{"formula": "X2 phase Y2SiO5", "case": "at the r²SCAN equilibrium geometry", "experiment": "electronic permittivity 3.11 (least principal value, infrared generalized ellipsometry)", "xc": "r2SCAN with independent particles and HSE06's gap", "electronic contribution to the dielectric constant": 3.15}
{"formula": "Sc5Pb3", "sg": "P6_3/mcm", "experiment": "volume 23.90 Å³/atom (diffraction)", "xc": "HSEsol", "average volume per atom [A^3/atom]": 23.5}
{"formula": "CaMg2", "sg": "P63/mmc", "experiment": "a = 6.239, c = 10.146 Å (hexagonal)", "xc": "rev-vdW-DF2", "cell parameter a [angstrom]": 6.217, "c-axis lattice parameter [angstrom]": 9.957}
{"formula": "Co2VGa", "sg": "Fm-3m", "experiment": "saturation moment per atom 0.48 μB", "xc": "vdW-DF3-opt2", "total magnetic moment per atom [μB per atom]": 0.50}
{"formula": "spinel HgCr2S4", "experiment": "a = 10.201 Å (spinel)", "xc": "AM05", "cell parameter a [angstrom]": 10.178}
{"formula": "CdSiO3", "sg": "P2_1/c", "experiment": "a = 6.946, b = 7.256, c = 15.07 Å (on the paper's own axes)", "xc": "GGA-PBE", "lattice parameter b [angstrom]": 7.360, "c-axis lattice parameter [angstrom]": 15.320}
{"formula": "B2 CsI", "experiment": "band gap 6.2 eV", "xc": "r2SCAN, corrected for spin-orbit coupling", "calculated band gap E_g [eV]": 4.28}
{"formula": "C15 YAl2", "xc": "rVV10", "average volume per atom [A^3/atom]": 20.3}